Calculated properties

We ran r2SCAN, from the optical spectrum on LaMgPt (space group P-62m, no. 189) and found that its intraband plasma frequency is 3.30 eV. When GaKSb<sub>4</sub> (space group Pnma, no. 62) is calculated with HSE06, the computed energy gap is 0.76 eV. As measured, AlP (F-43m) has a band gap of 2.42 eV (298 K). We ran GW (G0W0 from r2SCAN) on aluminium phosphide (AlP) (space group P6<sub>3</sub>mc, no. 186) and found that its computed energy gap is 2.99 eV. We ran r2SCAN+rVV10 on Th2As3S (space group Pmma) and found that its volume is 23.2 Å³/atom. We ran r2SCAN, quasi-harmonic to first order on Er2SiO4Se (space group Pbcm) and found that its mean linear thermal expansion coefficient at 300 K from r2SCAN is 8.7 ×10⁻⁶ K⁻¹, its linear thermal expansivity α averaged from 300 K to 1000 K using the r2SCAN meta-GGA is 9.9 ×10⁻⁶ K⁻¹, its thermodynamic Gruneisen parameter γ<sub>th</sub> at T = 300 K from the r2SCAN meta-GGA is 1.38 and its α<sub>V</sub> B<sub>T</sub> (300 K, r²SCAN) is 3.16 MPa/K. Experiment gives MgO (Fm-3m) a thermal conductivity of 60 W/(m K) (295 K). When B3 magnesia (temperature: 300) is calculated with r2SCAN, the c-axis lattice thermal conductivity at 300 K from the Boltzmann transport equation with r2SCAN is 126.69 W m⁻¹ K⁻¹ and the r2SCAN-calculated κ<sub>ph</sub>/CLTE at T = 300 K is 23.77 MW/m. We ran r2SCAN+U, with HSE06's ε∞ on CuNa<sub>2</sub>O<sub>4</sub>Ti (space group P-1, no. 2) and found that its static ε<sub>r</sub> is 22.5. Experimentally, GeS (orthorhombic, Pnma) has a band gap of 1.65 eV (direct). We ran HSE06+D3 on germanium monosulfide (GeS) (space group P6<sub>3</sub>mc, no. 186) and found that its computed energy gap is 1.90 eV. When Ba<sub>2</sub>S<sub>6</sub>Sc<sub>2</sub>Sn (space group P-1, no. 2) is calculated with r2SCAN, the formation enthalpy is -1.96 eV/atom. We ran r2SCAN+rVV10 on ordered Mg<sub>0.8</sub>Zn<sub>0.2</sub>Se (space group R3m, no. 160) and found that its bulk modulus B<sub>0</sub> is 53 GPa. We ran AMSET without the carriers' screening of phonons (r2SCAN's bands fitted to HSE06's, with spin-orbit coupling) on BiSbTe<sub>3</sub> (space group R3m, no. 160) and found that its thermoelectric power from AMSET for 10¹⁹ electrons/cm³ at 600 K is -117 uV/K and its electron POP scattering rate at 600 K (undoped crystal) is 53.2 per ps. When Al3CP3ON6 (space group P-6) is calculated with r2SCAN, the volume is 10.8 Å³/atom.